Computed values

A neutral N vacancy (site 2 of 2) in orthorhombic MgSiN2 (space group Pna21) (32-atom cell) was studied in HSE06@PBE, where its calculated maximum gap around the Fermi energy equals 2.119 eV, its calculated ε(lowest unoccupied) − ε(highest occupied) equals 1.190 eV, its total magnetization of the cell equals 1 Bohr magnetons and its maximum atom-resolved spin moment equals 0.141 Bohr magnetons. In the lab, undoped MgSiN2 (wurtzite-type superstructure, orthorhombic, Pna21) shows a band gap of 5.6 eV (powder, X-ray absorption and emission spectroscopy).

Within PW91, ordered NaTa0.5Nb0.5O3 (space group C2) (remark: doubtful: it includes the strain energy of another functional's geometry) is found to have a formation energy of -2.60 eV per atom.

Within PET-MAD-S 1.6 (machine-learned potential), ordered ZnS0.75Te0.25 (space group Amm2) is found to have a mean atomic volume of 21.7 Å³ per atom.

Within PET-OMat-S (machine-learned potential), the (0 0 1) facet of Al2Cu (space group P2/m) (6.6-Å-thick slab) is found to have a specific surface energy of 0.93 J/m^2.

The (010) surface of Si2GeC (space group Cm) (5.2 Å film) was studied in PBEsol, where its specific surface energy equals 0.99 J/m^2.

The neutral Te_{Hg} defect (site 2 of 2) in Cd2Hg3S3Te3Zn (space group Cm) (vs. pure elements, 36 atoms/cell) was studied in PBEsol, where its formation energy E_f equals 1.77 eV.

Within PET-OMat-S (machine-learned potential), Ta substituting for Hf in BaHfAl4 (space group F-43m) (1 in 4) is found to have a substitution energy E_sub of 1.43 eV.

Within PBEsol, a neutral Co vacancy (6-fold site) in Co3O4 (space group Fd-3m) (28-atom cell) (remark: not the ground state) is found to have a mean outward NN displacement Δr around the defect of 0.160 Å and a largest host-atom relaxation distance of 0.203 Å.

Within HSE06@PBE, the (11-20) facet of La2O2Se (space group P-3m1) (8.1-Å-thick slab) is found to have a conduction band minimum below the vacuum level of 1.38 eV.

SeTe2Zn3 (space group C222) was studied in PBEsol, where its a-axis lattice constant equals 5.933 Å, its cell parameter along the b axis equals 17.77 Å, its length of lattice vector c equals 5.925 Å, its density equals 5.639 g/cm³, its average nearest-neighbor distance ⟨d_NN⟩ equals 2.523 Å and its avg. distance from Se to its 4 NNs equals 2.478 Å.

Within PBEsol+SOC, the Sn_{Al} defect in C15 Al2Y (1 out of 16) is found to have a density of states within about 0.4 eV of the Fermi energy of 0.481 states/eV per atom.

Within HSE06@PBE, the (11-20) facet of ordered CdSe0.5Te0.5 (space group R3m) (6.7-Å-thick slab) is found to have a conduction band minimum below the vacuum level of 3.72 eV.